Computed values

With r2SCAN, we obtain for Cu$_{3}$PdO$_{6}$ (space group P2/m) a volume of 10.1 Å^3/atom. Calculations on YHf$_{3}$Ir$_{2}$ (space group Pmc2$_{1}$) with r2SCAN yield a volume of 20.9 Å^3/atom. With r2SCAN, we obtain for vanadium monoarsenide (space group P6$_{3}$/mmc) (no spin) a volume of 15.1 Å^3/atom. Calculations on Na$_{2}$Sn(C$_{2}$O$_{4}$)$_{2}$ (space group C2/c) with r2SCAN yield a volume of 12.6 Å^3/atom. In the lab, it shows a volume of 12.73 Å³/atom (diffraction).